Calculated properties

ceria (CeO2) in Fm-3m, under biaxial strain of +2.25% in the (001) plane by HSE06 => theoretical E_gap 3.27 eV; vs experiment: unstrained CeO2 (fluorite, Fm-3m): band gap 3.2 eV (single crystal, UV-visible absorption)
hexagonal Tl in P63/mmc by AM05 => density of states within about 0.2 eV of the Fermi energy 0.437 states/eV per atom, mean Fermi velocity ⟨vF⟩ 11.07 10⁵ m/s